r2SCAN+rVV10 gives trigonal GaAl5N5Sb (P3m1, #156) ((0001)-plane biaxial strain: +0.75%) a cell volume per atom of 13.2 Å³/atom.
r²SCAN gives orthorhombic Ti4MoGeSi2 (Cmmm, #65) a cell volume per atom of 14.9 Å³/atom.
PET-OMat-S (machine-learned potential) predicts that rhombohedral Ru-Pt-Al compound Ru3PtAl4 (R-3m, #166) ((0001)-plane biaxial strain: -0.75%) has a cell volume per atom of 13.5 Å³/atom.
HSE06 gives SnSeS (P4/mbm) a cell volume per atom of 24.1 Å³/atom.
GGA-PBEsol gives tetragonal mercury tantalum oxide HgTa2O6 (P42/mnm, #136) ((001)-plane biaxial strain: -1.5%) a cell volume per atom of 12.5 Å³/atom.
r²SCAN gives tetragonal magnesium hafnium nitride MgHf4N5 (I4/m, #87) (ε_[001] = +0.75%, uniaxial) a cell volume per atom of 11.3 Å³/atom.
GGA-PBEsol gives tetragonal Zr-Cu-Au compound Zr2CuAu3 (P4mm, #99) a cell volume per atom of 17.5 Å³/atom.
GGA-PBEsol predicts that GaAl4BP6 (Cm) (+3% uniaxial strain along [010]) has a cell volume per atom of 19.1 Å³/atom.
PET-OMAD-S (machine-learned potential) gives orthorhombic titanium vanadium germanide TiVGe2 (Pmm2, #25) ((100)-plane biaxial strain: -1.5%) a cell volume per atom of 14.7 Å³/atom.
r²SCAN gives Ta2In2C (R-3m) a cell volume per atom of 17.4 Å³/atom.
GGA-PBEsol gives triclinic HfNbTaTiC4 (P-1, #2) ((100)-plane biaxial strain: -1.6%) a cell volume per atom of 10.8 Å³/atom.
rev-vdW-DF2 predicts that HgN3 (P21/c) has a cell volume per atom of 16.5 Å³/atom.
PET-OMAD-S+D3(BJ) (machine-learned potential) predicts that monoclinic C5H6O2 (P21/c, #14) (at a pressure of 1.5 GPa) has a cell volume per atom of 7.6 Å³/atom. Measurements on C5H6O2 (P21/c) at ambient pressure find a volume of 9.14 Å³/atom (163 K, diffraction).
MACE-MPA-0 (machine-learned potential) gives Cu4TeSe5 (I4/m) a cell volume per atom of 19.0 Å³/atom.
r²SCAN gives OsAg2CuO4 (P2/m) a cell volume per atom of 12.7 Å³/atom.
r²SCAN predicts that hexagonal yttrium tantalum oxide YTa7O19 (P-6c2, #188) ((0001)-plane biaxial strain: +1%) has a cell volume per atom of 12.5 Å³/atom.